{"formula": "type-VIII clathrate elemental silicon", "case": "+3.6% uniaxial strain along [001]", "xc": "DFT (LDA)", "strain energy [meV atom⁻¹]": 11.09, "axial stress under uniaxial loading (tensile positive) [GPa]": 4.651}
{"formula": "Mg2SSe", "sg": "R-3m", "case": "-2.4% biaxial strain in the (11-20) plane", "xc": "PBEsol+D3(BJ)", "min. optical phonon freq. at Γ (imag. as negative) [cm⁻¹]": 155.3}
{"formula": "GaAlBi2 intermetallic", "sg": "P-4m2", "xc": "DFT-PBEsol", "remark": "doubtful", "elastic constant C44 [GPa]": 21.09, "isotropic Poisson ratio (VRH)": 0.308, "longitudinal acoustic velocity (polycrystalline average) [km/s]": 3.167, "shear sound speed (polycrystalline) [km/s]": 1.667, "θ_D from the mean sound velocity [K]": 175.0}
{"formula": "Ti3Mo3Co7 intermetallic", "sg": "R3m", "case": "+1.5% biaxial strain in the (11-20) plane", "xc": "EAM (force field)", "strain energy [meV atom⁻¹]": 5.229, "mean in-plane stress σ_∥ (positive = tensile) [GPa]": 3.993}
{"formula": "Cu3Au-type SnPt3", "case": "at 4 GPa", "experimental value": "SnPt3 (Pm-3m) at ambient pressure: volume 16.00 Å³/atom (diffraction)", "xc": "PET-OMat-S (machine-learned potential)", "atomic volume [Å^3/atom]": 16.4}
{"formula": "cobalt nickel silicide (CoNi4Si10)", "sg": "Immm", "case": "+2.4% biaxial strain in the (001) plane, other dimensions held", "xc": "GFN1-xTB (tight binding)", "strain energy [meV atom⁻¹]": 11.72, "mean in-plane stress σ_∥ (positive = tensile) [GPa]": 4.778}
{"formula": "CdCa2GeO5", "sg": "Pmm2", "case": "+4.5% shear strain between [100] and [001]", "xc": "DFT-PBE", "mean NN distance [Å]": 1.990, "minimum distance from Cd to its nearest neighbors [Å]": 2.104, "longest Cd bond length in the first coordination shell [Å]": 2.176}
{"formula": "gold lead silicide (AuPb2Si2)", "sg": "Aea2", "xc": "SevenNet-0 (machine-learned potential)", "G_H [GPa]": 10.18, "VRH Young's modulus [GPa]": 29.08}
{"formula": "SnSiO4", "sg": "F-43m", "xc": "MACE-MPA-0+D3(BJ) (machine-learned potential)", "G_H [GPa]": 24.69, "VRH Young's modulus [GPa]": 68.58, "elastic constant C11 [GPa]": 118.5, "elastic constant C12 [GPa]": 95.19, "elastic constant C44 [GPa]": 40.61, "isotropic Poisson ratio (VRH)": 0.389}
{"formula": "sodium strontium indium phosphide (NaSrIn3P4)", "sg": "P-43m", "xc": "r2SCAN+rVV10", "conduction-band effective mass [mₑ]": 0.08}
{"formula": "tantalum titanium silicide (TaTiSi4)", "sg": "Amm2", "case": "on the lattice of ZrTiSi4", "xc": "DFT (r2SCAN)", "calculated band-gap energy [eV]": 0.00}
{"formula": "indium aluminum antimonide (InAl3Sb4)", "sg": "R3m", "xc": "DFT (r2SCAN)", "remark": "without LO-TO splitting", "highest Γ-point phonon frequency [cm⁻¹]": 326}
{"formula": "sodium arsenide (NaAs)", "sg": "P4/mmm", "case": "on the lattice of NaSb", "xc": "DFT-PBEsol", "mean NN distance [Å]": 3.237, "⟨d⟩ from the As site to its 12 NNs [Å]": 3.292}
{"formula": "Li2YB2C", "sg": "I4/mmm", "xc": "DFT-PBE", "ΔE_f [eV/atom]": -0.20}
{"formula": "C54 TiGe2", "sg": "Fddd", "case": "+0.75% uniaxial strain along [010]", "xc": "DFT-PBE", "N(E) within ~0.2 eV of E_F [states/eV per atom]": 0.355}
{"formula": "cadmium scandium telluride (CdSc2Te4)", "sg": "I-4", "case": "-1.5% uniaxial strain along [001]", "xc": "DFT (r2SCAN)", "atomic volume [Å^3/atom]": 37.3}
{"formula": "CsCl-type AgSc", "xc": "DFT-PBEsol", "bulk modulus B_0 [GPa]": 93}
{"formula": "Pb4SSe3", "sg": "Pmm2", "xc": "rev-vdW-DF2", "volumetric mass density [g/cm³]": 7.952, "mean NN distance [Å]": 3.029, "a-axis length [Å]": 4.320, "unit cell dimension b [Å]": 12.27, "c-axis lattice parameter [Å]": 4.325, "⟨d⟩ from the Pb site to its 3 NNs [Å]": 3.038}
{"formula": "GaSb3Te6", "case": "two-dimensional structure", "xc": "hybrid DFT (HSE06)", "remark": "doubtful: the step to a band edge, which was taken from another method's bands, may not hold here", "electron affinity [eV]": 4.87}
{"formula": "KLaHf2O6", "sg": "Fm-3m", "case": "on the lattice of KLaTi2O6", "xc": "mBJ", "remark": "doubtful", "directionally averaged hole effective mass (harmonic mean) [mₑ]": 1.465}
{"formula": "Cu5ZnO6", "sg": "P-3m1", "xc": "DFT-PBEsol", "ΔE_f [eV/atom]": -0.63}
{"formula": "magnesium zinc oxide (Mg4ZnO5)", "sg": "R-3m", "case": "-1% uniaxial strain along [0001]", "xc": "DFT-PBEsol", "calculated min. direct gap [eV]": 3.449}
{"formula": "Ga2In2P3As", "sg": "R3m", "case": "+2% uniaxial strain along [0001]", "xc": "hybrid DFT (HSE06)", "calculated min. direct gap [eV]": 0.867}
{"formula": "Cd5S4Se", "sg": "Cm", "case": "+1% biaxial strain in the (010) plane", "xc": "Stillinger-Weber (force field)", "strain energy [meV atom⁻¹]": 2.151, "mean in-plane stress σ_∥ (positive = tensile) [GPa]": 1.294}